First-principles data

At the r²SCAN level, tetragonal Fe₂MnSnN (P4/mmm) shows a maximum spin magnetic moment on a single atom of 3.264 Bohr magnetons.

According to GGA-PBEsol, a (001) slab of cubic barium hexafluorostannate (BaSnF₆) (Fm3̄m) (4.5 Å thick film) has a conduction band minimum below the vacuum level of 2.95 eV.

According to r²SCAN, tantalum-site nickel (NiTa) in wolframite indium tantalate (1-in-4 replacement) has a net magnetic moment of the simulation cell (spin only) of 1 Bohr magnetons and a maximum spin magnetic moment on a single atom of 0.368 Bohr magnetons.

At the r²SCAN level, indium-site chromium (CrIn) in chalcopyrite silver indium diselenide (I4̄2d) (1-in-8 replacement) shows a net magnetic moment of the simulation cell (spin only) of 3 Bohr magnetons and a maximum spin magnetic moment on a single atom of 3.184 Bohr magnetons.

At the WC level, molybdenum-site tungsten (WMo) in hexagonal Mo₂Ru₃Ni (P6̄m2) (25% W substitution) shows an electronic DOS in a window of about ±0.4 eV centered on the Fermi energy of 1.171 states/eV per atom.

Experimentally, AlSb (F-43m) has a volume of 28.86 Å³/atom (diffraction). According to GGA-PBEsol, orthorhombic aluminum antimonide (AlSb) (Cmcm) has a volume per atom of 22.5 A^3/atom.

According to HSE, indium-site cadmium (CdIn) in orthorhombic InAu₂Bi (Pmmn) (1-in-8 replacement) has a substitutional energy of 0.22 eV.

At the HSE06+D3 level, monoclinic InGa₃Al₂Te₆ (Cm) shows a calculated electronic band gap of 1.84 eV.

According to r2SCAN+D3(BJ), a neutral Se interstitial in Bi3Sb3Se2Te7 (P1) (30-atom cell) has a maximum host-atom displacement of 1.505 Å.

According to r²SCAN, a neutral selenium antisite on the sulfur site (SeS) in triclinic Pb₃CdSSe₃ (P1) (32-atom simulation cell) has a calculated widest band gap in the vicinity of the Fermi level of 1.054 eV and a calculated gap between the highest occupied and lowest unoccupied levels of 1.054 eV.

At the HSE level, rhombohedral rubidium hexafluorobromate(V) (RbBrF₆) (R3̄m) shows a volume per atom of 17.3 A^3/atom.

According to r²SCAN, phosphorus-site boron (BP) (9-fold site) in hexagonal Mn₃Ru₃ZnP₄ (P6̄m2) (1-in-12 replacement) has an electronic DOS in a window of about ±0.4 eV centered on the Fermi energy of 0.385 states/eV per atom, a spin polarization near E_F of -5.95 %, a net magnetic moment of the simulation cell (spin only) of 28.75 Bohr magnetons and a maximum spin magnetic moment on a single atom of 3.316 Bohr magnetons.